C₁₀H₆S₂ [P1̄] was studied in HSE06+D3, where its calculated smallest valence-to-conduction band gap at the same k-point equals 3.372 eV.

Within r2SCAN, Ag2CuSnS4 [I-42m] is found to have a theoretical density of 4.953 g/cm^3, an average nearest-neighbour interatomic distance of 2.361 Å, a cell parameter a of 5.434 Å, a c of 11.95 Å and a ⟨d⟩ from the Cu site to its 4 NNs of 2.285 Å.

K2Ti2O5 [C2/m] was studied in TPSS, where its calculated Eg equals 3.30 eV.

NbW [Amm2] was studied in r2SCAN, where its longest Nb–X distance (X = first-shell neighbor) equals 3.292 Å.

AgRuNi₂C [P4/mmm] (fixed MgRuNi₂C cell) was studied in r2SCAN, where its C33 equals 507.9 GPa, its C44 equals 68.84 GPa, its max. atomic spin moment ms equals 0.000 μ_B, its Poisson's ratio from the Hill-averaged bulk and shear moduli equals 0.333, its longitudinal wave velocity of the polycrystalline aggregate equals 6.137 km/s and its vt (polycrystal) equals 3.070 km/s.

In₂Al₄P₅Sb [P3m1] (+0.5% equibiaxial strain in (101̄0)) was studied in PBEsol, where its strain energy per atom equals 0.435 meV/atom and its average of the two in-plane principal stresses (tension taken as positive) equals 0.695 GPa.

Within r2SCAN, FeCoPd₆ [P4/mmm] is found to have a DOS near EF (about ±0.2 eV) of 0.720 states/eV per atom, a spin polarization near the Fermi level of -51.68 % and a max. atomic spin moment ms of 3.487 μ_B.

FePdAs [P4/nmm] was studied in PBEsol (remark: without LO-TO splitting), where its highest phonon wavenumber at q = 0 (without LO–TO splitting) equals 314 cm^-1.

Within PET-OMat-S (machine-learned potential), Zr2NiGa3 [R-3m] is found to have a Voigt–Reuss–Hill shear modulus of 74.25 GPa, a Hill Young's modulus EH of 185.0 GPa, a C11 of 211.4 GPa, a C12 of 68.29 GPa, a C13 of 73.84 GPa and a C33 of 238.8 GPa.

Experiment gives unstrained PtS (P42/mmc) an optical gap of 0.8 eV (298 K). Within PBEsol, PtS [P42/mmc] (+0.75% biaxial strain in the (001) plane) is found to have a calculated Eg of 0.54 eV.

C₆Br₃F₃ [C2/c] was studied in r²SCAN+D3(BJ), where its ΔHf equals -0.46 eV per atom.

Within PBEsol, Ca2PtPdPb4 [Amm2] is found to have a DOS near EF (about ±0.2 eV) of 0.415 states/eV per atom.

Within rMS-RPBEl, FeMnPt₄Ni₄ [P4mm] (remark: not the ground state) is found to have a DOS near EF (about ±0.2 eV) of 0.833 states/eV per atom, a spin polarization near the Fermi level of -47.16 % and a max. atomic spin moment ms of 3.894 μ_B.

Cs₃SO₄H [P4̄3m] (fixed Cs₃SO₄F cell) was studied in PBEsol, where its bulk modulus B0 equals 24 GPa.

Experiment gives InS (Pnnm) a band gap of 2.11 eV (orthorhombic, single crystal, 10 K, optical absorption). InS [Pnnm] was studied in TASK, where its calculated Eg equals 2.67 eV.

PdCo3 [P-6m2] was studied in PBEsol, where its calculated Eg equals 0.00 eV.